orthorhombic tin selenide (Pnma)
functional: r²SCAN+rVV10
stiffness matrix element C33: 34.7 GPa
stiffness matrix element C44: 35.8 GPa
stiffness matrix element C66: 18.7 GPa

GaCoFe₂ (F4̄3m)
functional: vdW-DF2
magnetic moment: 1.4 μB per atom
experiment: GaCoFe2 (L2_1, Fm-3m): saturation moment per atom 1.27 μB

CsCl-type CoHf
functional: HSE06+D3
V/N: 16 Å³ per atom
experiment: volume 15.84 Å³/atom (diffraction)

monoclinic copper(II) fluoride (P2₁/c)
functional: r²SCAN+D3
ΔEf: -1.8 eV per atom
experiment: formation enthalpy -128.8 kcal/mol (single crystal, 298.15 K, fluorine combustion calorimetry)

orthorhombic cesium lead bromide (Pnma)
functional: MS2
G_iso: 7.26 GPa
polycrystalline Young's modulus E: 19.3 GPa
Poisson's ratio (polycrystalline average): 0.332
stiffness matrix element C11: 29.5 GPa
stiffness matrix element C12: 11.7 GPa
stiffness matrix element C13: 17.9 GPa
experiment: Young's modulus 15.8 GPa

MgIn2S4 (Imma), on the r2SCAN structure
functional: G0W0 from PBE
calculated Eg^dir: 2.02 eV

rock-salt lanthanum monotelluride
functional: HSE06
a-axis lattice constant: 6.456 Å
experiment: a = 6.422 Å (diffraction)

GaYBa₂Te₅ (Cmc2₁)
functional: B3LYP
ΔEf: -1.6 eV per atom

NaSb (P21/c)
functional: BEEF-vdW
ΔEf: -0.3 eV per atom
experiment: formation enthalpy -66.2 kJ/mol

L12 PtFe₃
functional: PBE
magnetic moment: 2.1 μB per atom
experiment: saturation moment per atom 2.2 μB (Cu3Au (L1_2) type, ordered, extrapolated to 0 K, magnetization)

BeSO4 (I-4)
functional: LAK
calculated band gap Eg: 7.8 eV

InGdBa₂Te₅ (Cmc2₁)
functional: HSEsol
ΔEf: -1.5 eV per atom